Computed values

NaAuZn [P4/nmm] was studied in DFT (PBE), where its calculated bandgap equals 0.00 eV.

Within HSE06 with spin-orbit coupling, gallium germanium telluride [R$\bar{3}$m] is found to have a calculated bandgap of 0.81 eV.

Within hybrid DFT (HSE06), LiGe$_{2}$SbTe$_{4}$ [Cmmm] is found to have a calculated bandgap of 0.48 eV.

PbSnSe2 [Pmn21] was studied in hybrid DFT (HSE06), where its calculated bandgap equals 1.16 eV.

Within r2SCAN+rVV10, BiSbCl$_{4}$ [P1] is found to have a calculated bandgap of 1.50 eV.

Within hybrid DFT (HSE06), ZnV2O6 [P-1] is found to have a calculated bandgap of 3.67 eV. In the lab, ZnV2O6 (C2/m) shows a band gap of 2.09 eV (powder, diffuse reflectance).

Within r2SCAN+rVV10, La2ZnSb4 [P-4m2] is found to have a calculated bandgap of 0.00 eV.

Within r2SCAN+rVV10, Re$_{2}$CuAl$_{2}$ [I4/mmm] is found to have a calculated bandgap of 0.00 eV.

NaInS$_{2}$ [R$\bar{3}$m] was studied in DD-RSH-CAM with spin-orbit coupling, where its calculated bandgap equals 3.45 eV. Experimentally, it has a band gap of 2.3 eV.

Within DFT (r2SCAN), LiCdZn [P3m1] is found to have a calculated bandgap of 0.00 eV.

Within optB86b-vdW, Pb$_{3}$MgI$_{8}$ [R$\bar{3}$m] is found to have a calculated bandgap of 2.30 eV.

AsSBr [Pna21] was studied in HSE06+D3, where its calculated bandgap equals 2.90 eV. As measured, AsSBr (phase not stated) has a band gap of 2.5 eV (temperature dependence of conductivity).

Within hybrid DFT (HSE06), LaThN2Br [P2/m] is found to have a calculated bandgap of 2.50 eV.

Cs$_{2}$InNbS$_{4}$ [I$\bar{4}$2m] was studied in hybrid DFT (HSE06), where its calculated bandgap equals 2.23 eV.

Cd2B5O9At·H2O [P1] was studied in hybrid DFT (HSE06), where its calculated bandgap equals 3.89 eV.

Within DFT (PBE), KPt$_{2}$Ge$_{2}$ [I4/mmm] is found to have a calculated bandgap of 0.00 eV.

LiCa$_{2}$PdH$_{6}$ [P4/mmm] was studied in DFT (r2SCAN), where its calculated bandgap equals 0.00 eV.

Rb$_{2}$ZrAs$_{2}$ [Ibam] was studied in hybrid DFT (HSE06), where its calculated bandgap equals 1.20 eV.

Within GW (G₀W₀@r2SCAN), NaVO$_{2}$(OH)$_{2}$ [Fdd2] is found to have a calculated bandgap of 6.66 eV.

samarium mononitride [Fm$\bar{3}$m] was studied in hybrid DFT (HSE06) (remark: 4f levels left out), where its calculated bandgap equals 0.67 eV. Experimentally, SmN (Fm-3m) has an optical gap of 1.3 eV (give or take 0.1, at an unstated temperature, by optical reflection and transmission, on a polycrystalline film).

Within r2SCAN+rVV10, InBF4 [F-43m] is found to have a calculated bandgap of 4.89 eV.

Within hybrid DFT (HSE06), Ba$_{2}$Ca$_{7}$B$_{18}$S$_{36}$ [P$\bar{3}$] is found to have a calculated bandgap of 3.72 eV.

beta-brass (CuZn) [Pm-3m] was studied in r2SCAN+rVV10, where its calculated bandgap equals 0.00 eV. In the lab, it shows a band gap of 0 eV (metallic, no gap).

Cs$_{2}$PdCl$_{4}$F [I4/mmm] was studied in hybrid DFT (HSE06), where its calculated bandgap equals 1.81 eV.

NaGeNbO$_{5}$ [Cc] was studied in GW (G₀W₀@r2SCAN), where its calculated bandgap equals 5.42 eV.

Hg$_{3}$Cl$_{2}$ [C2/m] was studied in hybrid DFT (HSE06), where its calculated bandgap equals 2.00 eV.

Within hybrid DFT (HSE06), Pb2PaO4Cl [P4/mmm] is found to have a calculated bandgap of 3.35 eV.

Within hybrid DFT (HSE06), Si2N2ICl [Pc] is found to have a calculated bandgap of 5.01 eV.

Hg$_{3}$In$_{2}$Se$_{5}$I$_{2}$ [P1] was studied in r2SCAN+rVV10, where its calculated bandgap equals 1.03 eV.

antimony(III) phosphate [Cm] was studied in hybrid DFT (HSE06), where its calculated bandgap equals 5.13 eV.

Within DFT (r2SCAN), goethite (FeO(OH)) [Pnma] is found to have a calculated bandgap of 1.38 eV.

Na$_{4}$Te$_{3}$ [R$\bar{3}$m] was studied in hybrid DFT (HSE06), where its calculated bandgap equals 1.42 eV.